First-principles data

crystal & symmetry & functional & remark & volume [Å3/atom] & experiment \\
\hline
intermetallic Pt2Au & P-3m1 & SG4 & - & 15.6 & - \\
Zr3VN (zirconium vanadium nitride) & C2/m & PET-OMat-S (machine-learned potential) & - & 17.8 & - \\
intermetallic SrPtIn & P-62m & r2SCAN & - & 24.4 & - \\
Hf4ZrTiN4O6 & Cm & r2SCAN & - & 13.5 & - \\
Ag2Mn2TiSe6 (silver manganese titanium selenide) & P-31m & r2SCAN & - & 21.3 & - \\
IrBiS (iridium bismuth sulfide) & P2_13 & PBEsol & - & 19.2 & - \\
intermetallic Co2PtNi2Al5 & P4/mmm & MACE-MPA-0 (machine-learned potential) & - & 12.3 & - \\
intermetallic MgPt5Al2 & I4/mmm & r2SCAN & - & 14.8 & - \\
spinel Sn3N4 & - & SOGGA & - & 13.1 & - \\
intermetallic Pd8InSn2 & Immm & r2SCAN+D3(BJ)-ATM & - & 16.6 & - \\
Sn2Te & P21/m & optB88-vdW & - & 38.5 & - \\
Sr2BaBN3 & P4/mmm & r2SCAN & - & 19.1 & - \\
La2IrAg & R-3m & r2SCAN & - & 29.0 & - \\
CuNb2O6 (copper niobium oxide) & P-1 & r2SCAN & not the ground state & 12.4 & CuNb2O6 (Pbcn): volume 11.26 Å³/atom (diffraction) \\
SrHfSb2 (strontium hafnium antimonide) & R-3m & PET-OMat-S (machine-learned potential) & - & 30.2 & - \\
FePt4 & I4/m & SevenNet-l3i5 (machine-learned potential) & - & 14.8 & - \\
Be4Sn4P6BiSb & P1 & HSE06 & - & 21.7 & - \\
intermetallic K4Sr3CdBi4 & I-42m & PET-OMAD-S (machine-learned potential) & - & 41.7 & - \\
intermetallic Ti2PdPt & C2/m & r2SCAN & - & 15.5 & - \\
LaAlSe2 & Pmc21 & HSE06 & - & 24.6 & - \\
InAl2P2As & Imm2 & r2SCAN & - & 22.9 & - \\
Y2Si2O7 & P4_32_12 & SevenNet-0+D3(BJ) (machine-learned potential) & - & 12.3 & Y2Si2O7 (C2/m): volume 12.91 Å³/atom (100 K, diffraction) \\
intermetallic CrFe3Ir4 & I4/mmm & PBEsol & doubtful & 12.6 & - \\
Ga2Al2N3P & Cmm2 & PET-OMAD-S (machine-learned potential) & - & 13.0 & - \\